Computed values

In experiments on ZnB12O14(OH)10 (P21/c), the volume is 8.94 Å³/atom (296 K, diffraction). We ran PBEsol on ZnB12O14(OH)10 in P2_1/c and found that its mean atomic volume is 8.9 Å^3/atom.
We ran AM05 on GdRh2Si2 in I4/mmm and found that its mean atomic volume is 16.1 Å^3/atom.
Experiment gives FeGe (P213) a volume of 12.89 Å³/atom (diffraction). When B20 FeGe in P2_13 is calculated with r2SCAN, the mean atomic volume is 13.2 Å^3/atom.
Measurements on Be2C (Fm-3m) find a volume of 6.77 Å³/atom (diffraction). When Be2C in Fm-3m is calculated with r²SCAN0, the mean atomic volume is 6.7 Å^3/atom.
Experiment gives Nb5Ga3 (I4/mcm) a volume of 16.78 Å³/atom (diffraction). We ran optB88-vdW on Nb5Ga3 in I4/mcm and found that its mean atomic volume is 17.0 Å^3/atom.
Measurements on NaAl11O17 (P63/mmc) find a volume of 10.53 Å³/atom (diffraction). We ran B3LYP on diaoyudaoite (NaAl11O17) and found that its mean atomic volume is 10.7 Å^3/atom.
In the lab, Ho (P63/mmc) shows a volume of 31.12 Å³/atom (diffraction). When hcp Ho is calculated with revPBE+D3, the mean atomic volume is 30.1 Å^3/atom.
In the lab, Yb2Ni12P7 (P-6) shows a volume of 12.36 Å³/atom (diffraction). We ran BLYP on Yb2Ni12P7 in P-6 and found that its mean atomic volume is 13.2 Å^3/atom.
When cubic Laves phase YbAl2 is calculated with r²SCAN+D3, the mean atomic volume is 19.6 Å^3/atom.
In experiments on TlCr5Se8 (C2/m), the volume is 20.76 Å³/atom (diffraction). When pseudo-hollandite TlCr5Se8 is calculated with r²SCAN0, the mean atomic volume is 21.8 Å^3/atom.
Experiment gives TiOBr (Pmmn) a volume of 18.77 Å³/atom (diffraction). When TiOBr in Pmmn is calculated with r²SCAN+D4, the mean atomic volume is 18.9 Å^3/atom.
Experiment gives RbH2PO4 (Fdd2) a volume of 13.04 Å³/atom (diffraction). When tetragonal RbH2PO4 is calculated with PBEsol, the mean atomic volume is 13.0 Å^3/atom.
As measured, Os (P63/mmc) has a volume of 13.99 Å³/atom (diffraction). We ran HSE06+D3 on hexagonal close-packed Os and found that its mean atomic volume is 13.5 Å^3/atom.
When BaSm2ZnO5 (Pnma) is measured, the volume is 14.64 Å³/atom (diffraction). We ran r²SCAN+D3 on BaSm2ZnO5 in Pnma and found that its mean atomic volume is 14.4 Å^3/atom.
Experiment gives Sc2O3 (Ia-3) a volume of 11.92 Å³/atom (diffraction). We ran revTPSS on bixbyite Sc2O3 and found that its mean atomic volume is 12.0 Å^3/atom.
As measured, Pb2Nb2O3(SeO3)4 (C2/c) has a volume of 15.45 Å³/atom (293 K, diffraction). When Pb2Nb2O3(SeO3)4 in C2/c is calculated with PBE, the mean atomic volume is 16.6 Å^3/atom.
Experiment gives TaMn2 (P63/mmc) a volume of 13.26 Å³/atom (diffraction). We ran optB86b-vdW on TaMn2 in P63/mmc and found that its mean atomic volume is 12.9 Å^3/atom.
As measured, Cu2MnAl (Fm-3m) has a volume of 13.17 Å³/atom (diffraction). We ran revPBE on Cu2MnAl Heusler alloy in Fm-3m and found that its mean atomic volume is 13.4 Å^3/atom.
In experiments on GdB6 (Pm-3m), the volume is 9.93 Å³/atom (diffraction). We ran vdW-DF-cx on GdB6 in Pm-3m and found that its mean atomic volume is 9.9 Å^3/atom.
Experiment gives TiSe2 (P-3m1) a volume of 21.80 Å³/atom (diffraction). We ran rVV10 on 1T-TiSe2 in P-3m1 and found that its mean atomic volume is 22.6 Å^3/atom.
When TaNi3 (Pmmn) is measured, the volume is 12.34 Å³/atom (diffraction). We ran PBEsol on TaNi3 in P21/m and found that its mean atomic volume is 11.9 Å^3/atom.
As measured, CaZrO3 (Pnma) has a volume of 12.87 Å³/atom (diffraction). When orthorhombic CaZrO3 is calculated with SCAN, the mean atomic volume is 12.8 Å^3/atom.
Measurements on ZrSi2 (Cmcm) find a volume of 16.71 Å³/atom (diffraction). When ZrSi2 in Cmcm is calculated with r²SCAN+rVV10, the mean atomic volume is 16.6 Å^3/atom.
Experiment gives Ni2MnSn (Fm-3m) a volume of 13.91 Å³/atom (diffraction). When Heusler Ni2MnSn is calculated with HSE06, the mean atomic volume is 13.9 Å^3/atom.